Our DFT code (r²SCAN) predicts that a crystal of ZnO with lithium doping of 10^15.5 per cm³, thermally annealed at 950 °C following 950 °C growth at anion share 1 under hydrogen at 10^0 bar (remark: hydrogen from H2 or its compound with the anion, whichever gives it the lower chemical potential) has a Fermi energy at 300 K of 0.265 eV, a log₁₀(solubility/cm⁻³) of 20.81 and a supersaturation of the dopant of -1.90 eV.
VASP (PBEsol with hybrid band edges) predicts that WS2:Nb (20% MoS2, [Nb] = 10^20.46 cm⁻³, growth temperature 1100 °C, anion share 0.92) (remark: an upper limit) has a log10 of the compensating charge concentration in cm⁻³ of 12.
DFT (PBE) predicts that inverse perovskite Lu3InN has a net magnetization of 0.00 μB per atom.
DFT (r2SCAN) gives HfO2: monoclinic HfO2 with 1 O and 4 H added, in charge state +2, structure bfb0ff an energy relative to the starting structure of -0.31 eV.
r²SCAN+rVV10 gives CsSiN2H(100) (No. 63) a surface energy σ of 0.38 J m-2.
r²SCAN+rVV10, against HSE06's band edges gives Tl on Pb's site in tetragonal CsPb2Br5 (I4/mcm) a dopant acceptor level above the valence band maximum of 1.16 eV and a trap depth of the deepest defect level, relative to the nearest band edge of 1.16 eV.
When NiB (Cmcm) is measured, the volume is 8.02 Å³/atom (diffraction). DFT (PBE) gives CrB-type nickel monoboride a volume of 8.1 Å^3/atom.
r²SCAN+rVV10 predicts that KPd3H(100) (No. 221) has a surface energy σ of 0.89 J m-2.
DFT (r2SCAN) gives KVO3·H2O (No. 62) a r2SCAN electronic dielectric constant of 2.95.
r²SCAN+rVV10 gives SrIr2Ge2 (No. 139) a net magnetization of 0.00 μB per atom.
DFT (PBEsol) predicts that ⅔ CH3 + ⅓ H on Ge(111) (remark: counted from the hydrogen-terminated face) has a surface stress change Δτ of 0.0140 N/m.
r²SCAN+rVV10 predicts that ZrVSb (No. 129) has a volume of 19.2 Å^3/atom.
DFT (r2SCAN) gives Re10Ga11Si9 (No. 1) a calculated density of 11.67 g/cm³, a decomposition energy (negative if stable) of 32 meV/atom, a cohesive energy of 5.23 eV/atom and a DOS(EF) of 0.15 per eV per atom.
r²SCAN+D4 predicts that YGeCl5 (No. 12) has a ΔHf of -1.88 eV/atom.
DFT (r2SCAN) gives C54 TiGe2 (Fddd) a net magnetization of 0.00 μB per atom.
DFT (r2SCAN) gives La3Cu4Ge4 (No. 71) a calculated density of 7.18 g/cm³, a decomposition energy (negative if stable) of -3 meV/atom, a cohesive energy of 4.58 eV/atom and a DOS(EF) of 0.38 per eV per atom.
Our DFT code (PBEsol) predicts that Si: silicon with 1 N and 2 Si added, structure 4fe6fe has an energy relative to the starting structure of 0.98 eV.
DFT (r2SCAN) predicts that RuRh5AsP2 (No. 44) has a calculated density of 9.63 g/cm³, a cohesive energy of 5.44 eV/atom and a DOS(EF) of 0.441 per eV per atom.
DFT (r2SCAN) predicts that K2NaAlO3 (No. 12) has a ΔHf of -2.19 eV/atom.
an optimally tuned hybrid (PBE-based, with a spin-orbit correction) gives Na3MoO4Br (P4/nmm) a calculated optimally tuned hybrid-functional separation between the lowest direct gap and the fundamental gap of 0.22 eV.
VASP (PBEsol with hybrid band edges) predicts that MoSe2–MoTe2 alloy (50% MoTe2) doped with Nb to 10^20.2 cm⁻³, grown at 675 °C, anion share 0.6 and a hydrogen partial pressure of 10^−0.5 bar, with a post-growth anneal at 650 °C has a log₁₀ of the free-hole density nh in cm⁻³ of 19.52, an acceptor ionization energy EA of 0.128 eV, a log₁₀(solubility/cm⁻³) of 20.90 and a supersaturation of the dopant of -0.241 eV.
PBE barriers and bonds in kinetic Monte Carlo gives Al/Al(100) at +2% strain, 146 K and 0.5 ML/s a log10 of the island density in cm⁻² of 12.73 and a proportion of seed left uncovered after 1 monolayers of 2.60 %.
r²SCAN+rVV10 gives Zr3V2As3 (No. 129) a volume of 17.3 Å^3/atom.
r²SCAN+rVV10 predicts that LaZnSb2 (P4/nmm) has a net magnetization of 0.00 μB per atom.
r²SCAN+rVV10 predicts that SrLaGa (No. 63) has a net magnetization of 0.30 μB per atom.
r²SCAN+rVV10 gives KInCl2 (No. 63) a net magnetization of 0.00 μB per atom.
band alignment in G0W0 (on r²SCAN's bands) predicts that TlBi(PO4)2(001) (No. 82) has an ionisation potential of the most stable crystal face from one-shot GW of 8.67 eV and an electron affinity from one-shot GW of 5.75 eV.
r²SCAN+rVV10 gives BaAlSi(0001) (No. 194) a surface energy σ of 0.98 J m-2.
Experimentally, ScOBr (Pmmn) has a volume of 20.36 Å³/atom (293 K, diffraction). r²SCAN+rVV10 gives ScOBr (Pmmn) a volume of 20.1 Å^3/atom.
HSE06, with the vacuum from r²SCAN+rVV10 gives Al3AsTe3(001) (No. 8) an IP (HSE06) of 5.28 eV and an EA (HSE06, most stable surface) of 4.10 eV.
DFT (r2SCAN) predicts that Mg2OsSi3 (No. 194) has a volume of 14.7 Å^3/atom.
vdW-DF3-opt2 predicts that SnP2S6 (No. 146) has a volume of 22.3 Å^3/atom.